Simulation summary

SnGeSi2O8 (Imm2), +1.5% uniaxial strain along [010], other dimensions held / DFT (r2SCAN) / CBM effective mass: 0.32 mₑ
Ge2 Pb1 Se3 (Immm, No. 71) / MACE-MPA-0 (machine-learned potential) (remark: without LO-TO splitting) / highest Γ-point phonon frequency: 158 cm-1
AgMoO3 (Pm-3m), on the lattice of AgNbO3 / DFT (PBEsol) (remark: doubtful) / electronic DOS in a window of about ±0.2 eV centered on the Fermi energy: 0.253 states/eV per atom
Hf2 O6 Ti1 (P$\bar{3}$m1, No. 164) / DFT (PBEsol) / theoretical electronic band gap: 1.87 eV
CdSiN2 (P-6m2) / DFT-LDA / electronic DOS in a window of about ±0.2 eV centered on the Fermi energy: 0.387 states/eV per atom / average v$_F$: 4.456 10⁵ m/s
Cd1 Mg1 O3 Zn1 (Cm, No. 8) / SevenNet-l3i5 (machine-learned potential) / volume: 13.8 Å3/atom
Ge3 Ni4 Pt4 Sn5 (Pm, No. 6) / RPBE (remark: doubtful: it includes the strain energy of another functional's geometry) / formation energy from the elements: -0.34 eV/atom
C3 Ta1 Ti2 (Immm, No. 71) / DFT (PBE) / electronic DOS in a window of about ±0.2 eV centered on the Fermi energy: 0.272 states/eV per atom
Cu7 Ni1 (C2/m, No. 12), +2.4% (001) biaxial strain / DFT-LDA / volume: 11.0 Å3/atom
Mg1 O2 Zn1 (Pmn2$_1$, No. 31), +1% (001) biaxial strain / PBE+D3(BJ) / volume: 12.7 Å3/atom
Ta4NbWCN5 (Pm), +2.25% uniaxial strain along [010] / BLYP / electronic DOS in a window of about ±0.4 eV centered on the Fermi energy: 0.162 states/eV per atom
Co1 Ru1 Si4 (P4/mmm, No. 123), pressurized to 8 GPa / DFT (PBE) / theoretical electronic band gap: 0.00 eV
Al1 O6 Y3 (R3, No. 146), -1.6% (0001) biaxial strain / DFT (PBEsol) / unit-cell parameter a: 5.432 angstrom / cell parameter along the c axis: 14.42 angstrom / ρ: 5.269 g/cc / average nearest-neighbour interatomic distance: 2.015 angstrom / shortest O–neighbor distance in the first coordination shell: 1.922 angstrom / longest O–X distance (X = first-shell neighbor): 2.368 angstrom
Mo3ReS4Se4 (Pm), -1.2% biaxial strain in the (001) plane / PBE+D3(BJ) / electronic DOS in a window of about ±0.4 eV centered on the Fermi energy: 0.233 states/eV per atom / E(ε) − E(0): 3.635 meV/atom / average in-plane stress (tensile positive): -2.586 GPa
B1 Si2 Ti6 (P$\bar{6}$2m, No. 189), shear strain of +3% between the [1$\bar{1}$00] and [0001] directions / DFT (r2SCAN) / theoretical electronic band gap: 0.00 eV
α-Sr$_2$VO$_4$ (I4/mmm, No. 139) / DFT (PBE) (remark: doubtful: it includes the strain energy of another functional's geometry) / formation energy from the elements: -2.75 eV/atom
Ge1 Si2 Sn2 (R3m, No. 160), +1% (0001) biaxial strain / DFT-LDA / volume: 25.5 Å3/atom
half-Heusler TiNiSi, -2.4% (110) biaxial strain / GW (G0W0@PBE) / theoretical direct band gap: 1.921 eV
In1 Mn6 Sb1 (P$\bar{6}$m2, No. 187), spin-polarized, FM / DFT-LDA (remark: doubtful: it includes the strain energy of another functional's geometry) / formation energy from the elements: 0.30 eV/atom
Mo1 Nb1 Si6 W1 (Fmm2, No. 42) / rev-vdW-DF2 / formation energy from the elements: -0.38 eV/atom
Co6 Nb1 Ta1 (P4/mmm, No. 123), -0.8% (001) biaxial strain / DFT (PBEsol) / electronic DOS in a window of about ±0.2 eV centered on the Fermi energy: 0.959 states/eV per atom / E(ε) − E(0): 2.148 meV/atom / average in-plane stress (tensile positive): -3.540 GPa
wurtzite InN (P6$_3$mc, No. 186), -1.5% (0001) biaxial strain / PET-OMat-S+D3(BJ) (machine-learned potential) / volume: 15.5 Å3/atom [lab value: unstrained InN (P63mc): volume = 15.39 Å³/atom (diffraction)]
Na2 Nb1 O6 Ta1 (P4/mmm, No. 123) / DFT (PBEsol) (remark: doubtful) / harmonic average of the effective mass of holes over crystal directions: 1.637 mₑ
C6 Ge1 Si3 (Cm, No. 8), +2.4% (010) biaxial strain / DFT (r2SCAN) / longest C–X distance (X = first-shell neighbor): 1.646 angstrom / (010) out-of-plane strain: -2.589 %
Co1 Ru1 Si2 V2 (R$\bar{3}$m, No. 166), -0.5% (0001) biaxial strain / DFT (PBE) / electronic DOS in a window of about ±0.2 eV centered on the Fermi energy: 0.937 states/eV per atom
Ge1 Ta1 (P6$_3$/mmc, No. 194) / DFT (PBE) (remark: without LO-TO splitting) / highest Γ-point phonon frequency: 274 cm-1
Ga4 Na1 (I4/mmm, No. 139) / MACE-MPA-0 (machine-learned potential) / min. optical phonon freq. at Γ (imag. as negative): 36.52 cm-1
beta-quartz SiO$_2$, -2% (0001) biaxial strain / PBE+D3(BJ) / CBM effective mass: 1.05 mₑ [lab value: SiO2 (amorphous): electron mass = 0.5 m_e (film, tunnelling effective mass, thermally grown thin oxide, Fowler-Nordheim tunnelling)]
B2 Ga1 N2 P1 (Cm, No. 8), pressurized to 15 GPa / rev-vdW-DF2 / unit-cell parameter a: 13.18 angstrom / b-axis length: 2.884 angstrom / cell parameter along the c axis: 7.158 angstrom / ρ: 3.949 g/cc / average nearest-neighbour interatomic distance: 1.533 angstrom / shortest Ga–neighbor distance in the first coordination shell: 1.811 angstrom
Ga4 Mg3 N8 Zn3 (C2, No. 5), in the unit cell of Mg$_3$Zn$_3$Al$_4$N$_8$ / DFT (PBE) / harmonic average of the effective mass of holes over crystal directions: 1.198 mₑ
Al1 C1 Hf1 Ta1 (P$\bar{3}$m1, No. 164), uniaxial strain ∥ [0001]: -2.4% / PET-MAD-S 1.6 (machine-learned potential) / E(ε) − E(0): 7.690 meV/atom / uniaxial stress (tension positive): -6.441 GPa
Ba1 O6 Sr1 Zr2 (Cmmm, No. 65) / DFT (PBE) / energy per atom referenced to the Amm2 structure: -1.31 meV/atom